Formula, Symmetry, Case, observed, Method, Remark, Result
yttrium scandium indium nitride (Y2ScInN4), "P4mm, tetragonal", +1% isotropic strain within the (001) plane, -, SCAN, -, ΔE vs. the undeformed cell 2.727 meV/atom; mean in-plane stress σ∥ (positive = tensile) 3.084 GPa
TaRuCo intermetallic, "P63/mmc, hexagonal", -1.5% [0001] uniaxial strain, -, MACE-MPA-0 (machine-learned potential), -, cell volume per atom 14.0 Å^3/atom
titanium trisulfide, "P21/m, monoclinic", -, "density = 3.22 g/cm³ (pycnometry), a = 4.948, b = 3.379, c = 8.748 Å (single crystal, single-crystal X-ray diffraction, on the paper's own axes)", r2SCAN+D3(BJ), -, theoretical density 3.248 g/cm3; average nearest-neighbor distance 2.242 Å; a-axis lattice constant 4.977 Å; lattice parameter b 3.399 Å; length of lattice vector c 8.780 Å; interaxial angle β in the conventional cell 97.29 deg
titanium gallium boride (TiGaB), "P-6m2, hexagonal", -, -, optB88-vdW, -, cell volume per atom 12.3 Å^3/atom
ZrTiZn10, C2/m, -, -, r2SCAN meta-GGA, -, theoretical density 7.287 g/cm3; average nearest-neighbor distance 2.646 Å; a-axis lattice constant 7.964 Å; lattice parameter b 8.130 Å; length of lattice vector c 5.920 Å; interaxial angle β in the conventional cell 109.5 deg
AgHS, "Aem2, orthorhombic", -, -, HSE06+D3(BJ), doubtful: it relaxed to a cell whose proportions differ from the given one's by over 8%, cell volume per atom 17.7 Å^3/atom
Nb4GePN2, "P-6m2, hexagonal", -, -, r2SCAN meta-GGA, -, mean density of states in a window of roughly ±0.2 eV centred on EF 0.469 states/eV per atom
Mo2GaC, P-6m2, -, -, r2SCAN meta-GGA, -, "mean density of states in a window of roughly ±0.2 eV centred on EF 0.550 states/eV per atom; mean magnitude of the group velocity on the Fermi surface 3.882 10⁵ m/s; free-carrier plasma energy averaged over all directions 4.579 eV; in-plane Drude plasma frequency 5.124 eV; ħω_p,c 3.224 eV; direction-averaged ρλ 10.91 10⁻¹⁶ Ω m²"
CdZn4O5, R3m, +3% biaxial strain in the (0001) plane, -, DFT (PBEsol), -, lowest zone-center optical phonon frequency (negative if imaginary) 39.72 cm-1
lanthanum yttrium oxide (La3YO6), "P3m1, trigonal", -, -, DD-r2SCANH, -, theoretical bandgap energy 6.29 eV
iron nickel phosphide (FeNiP), "P4/nmm, tetragonal", -, -, SevenNet-l3i5 (machine-learned potential), -, lowest zone-center optical phonon frequency (negative if imaginary) 100.5 cm-1
SrPbSO6, "P312, trigonal", in the unit cell of CaPbSO6, -, HSE06 hybrid DFT, -, theoretical Eg^dir 3.545 eV
CrAl3Ga intermetallic, "R-3m, rhombohedral", -, -, r2SCAN meta-GGA, -, ΔHf 0.00 eV/atom
thallium(III) phosphate, "I-4, tetragonal", -, -, B1WC, -, theoretical bandgap energy 3.78 eV
WTeCl4, "P-1, triclinic", -, -, r2SCAN+D3(BJ), -, ΔHf -0.86 eV/atom
TiPtS2Se2, "P3m1, trigonal", "-3% strain along the [1-100] axis, no transverse cell relaxation", -, r2SCAN meta-GGA, -, mean density of states in a window of roughly ±0.2 eV centred on EF 0.115 states/eV per atom